Simulation summary

At the DD-r2SCANH level, Ba2ZnTeO6 [No. 166] shows a calculated direct gap Eg,dir of 5.060 eV. At the HSE06+BSE level, La3YLu2O9 [No. 156] (under biaxial strain of -3% in the (10-10) plane, other dimensions fixed) shows a refractive index n at 589 nm with electron-hole interaction of 2.168. According to DFT-PBEsol, Mo3GaC2 [No. 194] (fixed Cr3GaC2 cell) has a K0 of 540 GPa. According to MACE-MPA-0 (machine-learned potential), SrZnO2 [R-3m] (+1% biaxial strain in the (10-10) plane) has an E_strain of 1.557 meV/atom and a mean biaxial stress (tension positive) of 1.275 GPa. At the EAM (force field) level, PtCuAl6 [No. 123] shows a C44 of 53.52 GPa and a ν_VRH of 0.305. At the PET-OMAD-S (machine-learned potential) level, Ag4Cu3Al [No. 139] (fixed Pt4Cu3Al cell) shows a K0 of 184 GPa. According to DFT-HSE06, Cs2RbKCd4Sb4 [C2/m] has a calculated band gap of 0.70 eV. According to MACE-MPA-0 (machine-learned potential), Hf2FePtSb2 [No. 122] (under biaxial strain of +2.4% in the (001) plane) has an average volume per atom of 20.6 A^3/atom. According to DFT-PBEsol, Pd7Al [No. 225] has a K0 of 199 GPa. At the PET-OMat-S (machine-learned potential) level, Ir4Pt3 [No. 44] shows a GH of 123.5 GPa, a polycrystalline Young's modulus (Hill) of 323.8 GPa, a ν_VRH of 0.311, a polycrystalline longitudinal sound velocity of 4.579 km/s, an isotropic aggregate VS of 2.398 km/s and a ΘD (elastic) of 324.1 K. At the DFT-r2SCAN level, BeAs2 [No. 15] (at p = 4 GPa) shows an average volume per atom of 18.1 A^3/atom. At the DFT-r2SCAN level, Ti2Co2Ag [No. 127] shows a density of states within about 0.2 eV of the Fermi energy of 0.605 states/eV per atom, a GH of 73.10 GPa, a polycrystalline Young's modulus (Hill) of 191.3 GPa, a C11 of 257.0 GPa, a C12 of 142.0 GPa and a C13 of 97.39 GPa. According to revTPSS, Rb2Ag2HfO4 [No. 21] has a CBM effective mass of 0.43 m_0. At the DFT-r2SCAN level, Au3Ni5 [I-4m2] (remark: doubtful) shows a formation energy per atom of 0.13 eV/atom. At the r2SCAN+D3(BJ) level, NdOI [P4/nmm] (remark: doubtful: the cell isn't fully relaxed) shows an average volume per atom of 25.1 A^3/atom. According to rSCAN, an atomically thin sheet of PbI2 (-1% in-plane biaxial strain) has an IP of 6.67 eV. At the SevenNet-l3i5 (machine-learned potential) level, K2MoBr5I [I4mm] shows an average volume per atom of 35.0 A^3/atom. According to DFT-PBEsol, CsTlCu2I4 [No. 23] has an average volume per atom of 39.3 A^3/atom. According to DFT-PBEsol, Li2MnCl4 [No. 121] (all spins aligned parallel) has a magnetic moment of 0.71 μB per atom. At the DFT-r2SCAN level, TaTi3Si4C8 [No. 160] (at p = 8 GPa) shows an average volume per atom of 11.4 A^3/atom. At the EAM (force field) level, AgPtAu6 [No. 139] (under biaxial strain of +0.75% in the (110) plane) shows an average volume per atom of 16.7 A^3/atom. At the optB88-vdW level, Ba3BiAs4 [Immm] (+2.25% uniaxial strain along [001]) (remark: doubtful) shows a density of states within about 0.2 eV of the Fermi energy of 0.367 states/eV per atom. At the DFT-HSE06 level, Sr2CaGa2P4 [P1] (+0.5% uniaxial strain along [100]) shows a calculated direct gap Eg,dir of 1.882 eV. According to OFR2, Hg5Al2 [I4/mmm] (at 2.5 GPa) has a density of states within about 0.2 eV of the Fermi energy of 0.355 states/eV per atom. At the DFT-HSE06 level, La2CuIrAs2O2 [No. 115] (under biaxial strain of -4.5% in the (001) plane, other dimensions fixed) shows a density of states within about 0.2 eV of the Fermi energy of 0.305 states/eV per atom. According to DFT (LDA), Hf3CN2 [No. 12] (remark: doubtful: it includes the strain energy of another functional's geometry) has a total energy with respect to the C2/m configuration with 50% unlike-atom pairs of 9.997 meV/atom. At the rVV10 level, BiAs7Se12 [No. 6] shows a calculated band gap of 0.39 eV. At the rMS-RPBEl level, TmMn2Ge2 [No. 139] (under biaxial strain of -3% in the (110) plane) shows a density of states within about 0.2 eV of the Fermi energy of 1.232 states/eV per atom, an electron spin polarization in an energy window around EF of -72.79 % and a max. atomic spin moment ms of 2.261 μ_B. Experimentally, unstrained TmMn2Ge2 (I4/mmm) has an ordered moment of 6.63 μB (polycrystal, for Tm, 2 K, neutron powder diffraction). According to DFT-r2SCAN, Zn2STe [I-42d] has a CBM effective mass of 0.14 m_0. At the PET-OMat-S (machine-learned potential) level, Eu3SnZnTe5 [No. 160] (remark: without LO-TO splitting) shows an ω_max(Γ) of 124 1/cm. At the vdW-DF2 level, La3Li2Sn2 [No. 71] (under biaxial strain of +2.4% in the (001) plane) shows a density of states within about 0.2 eV of the Fermi energy of 0.990 states/eV per atom. According to DFT-HSE06, Cu4CdSi2S7 [No. 5] has an average volume per atom of 18.7 A^3/atom.